First-principles data

Within DFT (LDA), the Ti-Mn-Ga compound TiMn2Ga (space group Fm-3m, #225) is found to have a cell volume per atom of 12.2 A^3/atom. Within DFT-r2SCAN, CdZnGeSe4 (space group I-4, #82) (-1.2% uniaxial strain along [100]) is found to have a cell volume per atom of 25.6 A^3/atom. Within DFT-HSE06, the Ti-Nb-Pt compound TiNbPt6 (space group P4/mmm, #123) is found to have a cell volume per atom of 15.2 A^3/atom. Within r²SCAN+D3(BJ), spinel cadmium indate (space group Fd-3m, #227) is found to have a cell volume per atom of 13.8 A^3/atom. Measurements on it find a volume of 13.75 Å³/atom (diffraction). AgTaO3 (space group C2/m) was studied in PET-OMAD-S (machine-learned potential), where its cell volume per atom equals 14.4 A^3/atom. Measurements on AgTaO3 (R3c) find a volume of 12.10 Å³/atom (diffraction). Cu2SnTe3 (copper tin telluride) (space group Imm2, #44) (-0.8% biaxial strain in the (001) plane) was studied in DFT-r2SCAN, where its cell volume per atom equals 28.5 A^3/atom. Within r²SCAN+D3(BJ), GaBNAs (space group P-6m2, #187) (at 1 GPa) is found to have a cell volume per atom of 15.5 A^3/atom. the Ba-Pd compound Ba2Pd (space group I4/mmm, #139) was studied in AM05, where its cell volume per atom equals 38.0 A^3/atom. Within DFT-r2SCAN, KCd2InTe4 (space group I-42m) is found to have a cell volume per atom of 39.1 A^3/atom. Within DFT-PBEsol, Pb2CdSeSTe (space group Cm, #8) is found to have a cell volume per atom of 26.9 A^3/atom. ordered Ga0.25Al0.75As0.75Sb0.25 (space group Cm, #8) (-1.5% biaxial strain in the (100) plane) was studied in GFN1-xTB (tight binding), where its cell volume per atom equals 22.7 A^3/atom. ThSe2Cl2 (space group C2/m, #12) was studied in r²SCAN+D3(BJ), where its cell volume per atom equals 29.6 A^3/atom.